We ran r2SCAN meta-GGA on orthorhombic ZrMoSi(112) in Pnma, orthorhombic and found that its surface energy per unit area is 2.38 J/m².

We ran HSE06 hybrid DFT on monoclinic CdSnSbP in Cc, monoclinic and found that its theoretical E_g^dir is 0.54 eV, its ρ is 5.35 g/cm^3 and its decomposition energy (negative if stable) is 23 meV per atom.

We ran r2SCAN+U with independent particles and r2SCAN+U's gap, at long wavelengths on double perovskite Ba₂NiMoO₆ in Fm-3m, cubic and found that its static birefringence Δn (IPA) is 0.001 and its zero-frequency IPA refractive index n(0) is 2.41.

When hexagonal Ba₃BiBO₃(11-24) in P6₃/mmc, hexagonal is calculated with r2SCAN+rVV10, the surface energy per unit area is 0.77 J/m².

When Ta2W5 in R-3m is calculated with Eliashberg theory (on r2SCAN's linear response, with PBEsol's spin-orbit correction), the Sommerfeld coefficient γ (r2SCAN, SOC-corrected where applicable) is 6.58 mJ/(mol K²), the anisotropic Eliashberg T_c (r2SCAN, with any spin-orbit correction) is 0.0 K, the EPC constant λ is 0.16, the isotropic Eliashberg T_c is 0.0 K, the λ⟨ω²⟩ (r2SCAN, with any SOC correction) is 61 meV² and the α²F-weighted log-average phonon energy from r2SCAN, including any correction for SOC is 17.7 meV.

When tetragonal Li₈CaCd₄ in I4/mmm, tetragonal is calculated with r2SCAN meta-GGA, the 300 K resistivity of 8-nm-wide square nanowires from r2SCAN, corrected for spin-orbit interaction where applicable is 19.0 μΩ-cm, the electron Drude lifetime τ_D at T = 300 K from r2SCAN, with spin–orbit correction if any is 8.4 fs, the phonon-limited resistivity at 77 K from the Ziman formula (r2SCAN, including any spin-orbit correction) is 3.07 μΩ-cm, the plasma energy ħω_p calculated with r2SCAN, including any SOC shift is 5.88 eV, the phonon-limited TCR at 300 K (r2SCAN, including any SOC correction) is 0.360 % per K and the maximum-to-minimum directional resistivity ratio from r2SCAN with any spin-orbit coupling correction is 1.96.

When tetragonal TiSi₂O₆ in P4₂/mnm, tetragonal is calculated with r2SCAN meta-GGA, the G-modulus is 175 GPa and the tensile modulus is 435 GPa.

When tetragonal MgZnSe₂ in P-4m2, tetragonal is calculated with Boltzmann equation in r2SCAN+rVV10, the fraction of the phonon thermal conductivity carried by interband tunneling at 300 K (r2SCAN BTE) is 0.45 %, the κ_L,max/κ_L,min at 300 K (r2SCAN, BTE) is 1.14, the lattice thermal conductivity along the least conductive direction at 300 K (BTE, r2SCAN) is 13.97 W/mK, the mean phonon Γ/ω at 300 K (r2SCAN BTE) is 0.74 % and the κ_l,avg (300 K, phonon BTE, r2SCAN) is 15.25 W/mK.

We ran HSE06 hybrid DFT on monoclinic SrBiBS₄ in C2/m, monoclinic (remark: relaxed again to a c axis 15% longer than its try's, with a line 92% as strong at 168 cm⁻¹) and found that its HSE06 Raman shift of the most intense line is 338 1/cm.

When cubic Nb₆RhPd in Pm-3, cubic is calculated with r2SCAN meta-GGA, the ρ is 9.27 g/cm^3, the decomposition energy (negative if stable) is 14 meV per atom, the atomization energy per atom is 6.26 eV/atom and the electronic density of states at the Fermi level N(E_F) is 0.82 per eV per atom.

We ran r2SCANh on orthorhombic Zn₂BeO₃ in Cmc2₁, orthorhombic and found that its E_f is -2.09 eV/atom.

When monoclinic Ba₂Pb₃O₈ in C2/m, monoclinic is calculated with r2SCAN meta-GGA, the E_f is -1.69 eV/atom.

When tetragonal Cd₅Te₄S in I-4, tetragonal is calculated with HSE06 hybrid DFT, the theoretical band gap is 1.53 eV.

When kesterite Cu2ZnSnSe4 in I-4 is calculated with r2SCAN meta-GGA, the V/N is 23.1 Å3/atom. When Cu2ZnSnSe4 (I-42m) is measured, the volume is 22.93 Å³/atom (diffraction).

We ran r2SCAN+rVV10 on ScGeTe4 in Cmc21 (remark: without scattering by electrons; metallic, and in good metals electrons carry most of the heat; the lattice part leaves out scattering by electrons, so may be too high) and found that its lattice thermal conductivity κ_a at 300 K from r2SCAN BTE calculations is 3.76 W/mK, its lattice thermal cond. κ_latt ∥ b (T = 300 K, r2SCAN, Boltzmann eq.) is 0.61 W/mK, its lattice thermal conductivity along the c axis at 300 K (BTE, r2SCAN) is 1.19 W/mK, its κ_L (avg., isotopically pure, 300 K, r2SCAN-BTE) is 1.89 W/mK and its lattice contribution to the thermal conductivity at 300 K, maximized over direction (Boltzmann equation, r2SCAN functional) is 3.76 W/mK.

When orthorhombic BaO₃ in Aea2, orthorhombic is calculated with r2SCAN meta-GGA, the E_f is -1.47 eV/atom.

When tetragonal tungsten silicide is calculated with phonons alone in r2SCAN, at 300 K, the mean free path of conduction electrons at 300 K with the r2SCAN meta-GGA is 48.4 nm.

When tetragonal Sc₅N₄ in I4/m, tetragonal is calculated with Meep, on r2SCAN, the wire grid polarizer contrast ratio at 365 nm is 15.0 dB and the TM transmittance of the wire-grid polarizer at 365 nm is 73 %.

When rhombohedral CaBi₂Se₄ in R-3m, rhombohedral is calculated with r2SCAN meta-GGA, the bulk modulus K is 25 GPa.

We ran linear response in r2SCAN on rhombohedral Sc₂SeS in R-3m, rhombohedral (spin-orbit: if heavy) and found that its EPC constant λ is 0.49.

We ran a photodiode's simulation (drift-diffusion, with HSE06's gap and carriers and r2SCAN's spectrum) on Ba3Lu4O9 in R3 (wavelength: 355, thickness: 2000, diameter: 50, bias: 3, gap: HSE06, bands: hse06) (remark: for evenly absorbed light, since the calculation absorbs none) and found that its PD bandwidth is 0.29 GHz and its saturation current density J_sat is 180.1 A/cm².

We ran HSE06 with spin-orbit coupling where it matters, averaged at 300 K, over all directions on monoclinic GaAl₃N₄ in Pm, monoclinic and found that its direction-averaged hole mass from HSE06 is 1.77 mₑ.

We ran Meep, on r2SCAN+rVV10 with the gap of G0W0 from r2SCAN on monoclinic Sr₄Cu₂O₇ in P2₁/c, monoclinic (gap: G0W0, wavelength: 633, pitch: 285, height: 316) and found that its metalens zone efficiency at 633 nm is 81.8 %.

We ran r2SCAN meta-GGA on monoclinic SrGeSe₂ in P2₁/c, monoclinic and found that its E_f is -1.24 eV/atom.

When karrooite (MgTi2O5) in Cmcm is calculated with r2SCAN meta-GGA, the lattice thermal conductivity κ_a at 300 K from r2SCAN BTE calculations is 10.85 W/mK, the lattice thermal cond. κ_latt ∥ b (T = 300 K, r2SCAN, Boltzmann eq.) is 9.21 W/mK, the lattice thermal conductivity along the c axis at 300 K (BTE, r2SCAN) is 9.62 W/mK, the κ-weighted median phonon MFP (r2SCAN, BTE, 300 K) is 65.8 nm, the κ_L (avg., isotopically pure, 300 K, r2SCAN-BTE) is 9.93 W/mK and the r2SCAN BTE 4ph share of heat-carrying phonon scattering at T = 300 K is 7.6 %.

We ran r2SCAN, intrinsic part, bands filled at 300 K on Sr3OsO7 in P4/mbm and found that its r²SCAN intrinsic SHC for a spin current polarized along its flow direction is 0 ħ/e S/cm and its spin Hall conductivity σ_SH from the r2SCAN meta-GGA is 5 ħ/e S/cm.

When cubic FeNi₇ in Fm-3m, cubic is calculated with r2SCAN meta-GGA, the ρ is 9.07 g/cm^3, the decomposition energy (negative if stable) is 17 meV per atom, the atomization energy per atom is 4.71 eV/atom and the electronic density of states at the Fermi level N(E_F) is 0.85 per eV per atom.

When Ti₃SnC₂ MAX phase in P6₃/mmc, hexagonal is calculated with r2SCAN meta-GGA, the V/N is 13.3 Å3/atom.

When tetragonal copper cobaltite in I4₁/amd, tetragonal is calculated with r2SCAN+U, the G-modulus is 91 GPa and the tensile modulus is 239 GPa.

When orthorhombic CsPbPS₄(110) in Pnma, orthorhombic is calculated with r2SCAN+rVV10, the surface energy per unit area is 0.29 J/m².

When CeTh3O8 in R-3m is calculated with HSE06 hybrid DFT, the magnetization M is 0.00 μB per atom.

We ran Meep, on r2SCAN on V12Ge3Sb in Pmmm and found that its contrast for dense lines and spaces on the mask is 95.2 % and its best focus (BF) difference between two pitches on the photomask is 5.8 nm.